Calculated properties

Au2GaAlO4 in P-3m1; HSE06; theoretical lowest direct bandgap: 2.68 eV; theoretical band gap with SOC: 1.28 eV
hexagonal KAl11O17 in P6_3/mmc, hexagonal; HSE06; theoretical lowest direct bandgap: 6.73 eV
rhombohedral K5Cu2Cd4W4Te8Cl15 in R3, rhombohedral; HSE06; theoretical lowest direct bandgap: 1.23 eV
monoclinic Na3LiBe2F8 in P2_1/c, monoclinic; HSE06; theoretical lowest direct bandgap: 9.59 eV
rhombohedral Y2Si7O2 in R-3m, rhombohedral; HSE06; theoretical lowest direct bandgap: 1.54 eV
PbSn2Po2Te in I4/mmm; HSE06; theoretical lowest direct bandgap: 0.08 eV
rhombohedral Ca6La6ScAl12Hf6SbO48 in R-3, rhombohedral; r²SCANh; theoretical lowest direct bandgap: 3.29 eV; density: 5.59 g/cm^3; energy relative to the most stable decomposition products: 28 meV/atom
Tl2SrO2 in P-3m1; r2SCAN; theoretical lowest direct bandgap: 2.11 eV
MgSnAsP in I212121; r²SCAN+rVV10; theoretical lowest direct bandgap: 1.39 eV
LaBO3 in Cc; HSE06; theoretical lowest direct bandgap: 6.17 eV; theoretical band gap with SOC: 6.17 eV
SiB2O5 in P3121; HSE06; theoretical lowest direct bandgap: 8.69 eV
tetragonal AgCuTh2N2S2 in P-4m2, tetragonal; HSE06; theoretical lowest direct bandgap: 2.08 eV; theoretical band gap with SOC: 2.00 eV; density: 8.45 g/cm^3; energy relative to the most stable decomposition products: 75 meV/atom
La2BiTh2SbO2NH in Pmm2; HSE06; theoretical lowest direct bandgap: 0.15 eV; density: 8.72 g/cm^3
tetragonal K6MgCl8 in I4/mmm, tetragonal; r2SCAN; theoretical lowest direct bandgap: 5.62 eV
CaFe2O4-type BaLa2O4; SCAN; theoretical lowest direct bandgap: 3.70 eV
trigonal CaMg2P2 in P-3m1, trigonal; r²SCANh; theoretical lowest direct bandgap: 3.33 eV; density: 2.32 g/cm^3; energy relative to the most stable decomposition products: -111 meV/atom
cubic Mg2RuO4 in Fd-3m, cubic; HSE06; theoretical lowest direct bandgap: 2.14 eV
rhombohedral Bi2ZnTiO6 in R3, rhombohedral; HSE06; theoretical lowest direct bandgap: 4.32 eV; theoretical band gap with SOC: 3.79 eV; density: 8.06 g/cm^3; energy relative to the most stable decomposition products: 44 meV/atom
orthorhombic LiAlSi3As4 in Pmc2_1, orthorhombic; HSE06; theoretical lowest direct bandgap: 1.15 eV
Ga4SnGeTe2 in I-42m; HSE06; theoretical lowest direct bandgap: 0.84 eV
ZrO2 in Pca21; HSE06; theoretical lowest direct bandgap: 5.63 eV; vs measured: ZrO2 (monoclinic, P21/c): smallest direct gap 5.3 eV (electron energy loss spectroscopy)
triclinic ThMo6Se2S6 in P-1, triclinic; HSE06; theoretical lowest direct bandgap: 1.51 eV
Ce2Ta3Nb3S12 in R32; HSE06; theoretical lowest direct bandgap: 1.31 eV
tetragonal MgAs4 in P4_12_12, tetragonal; HSE06; theoretical lowest direct bandgap: 1.50 eV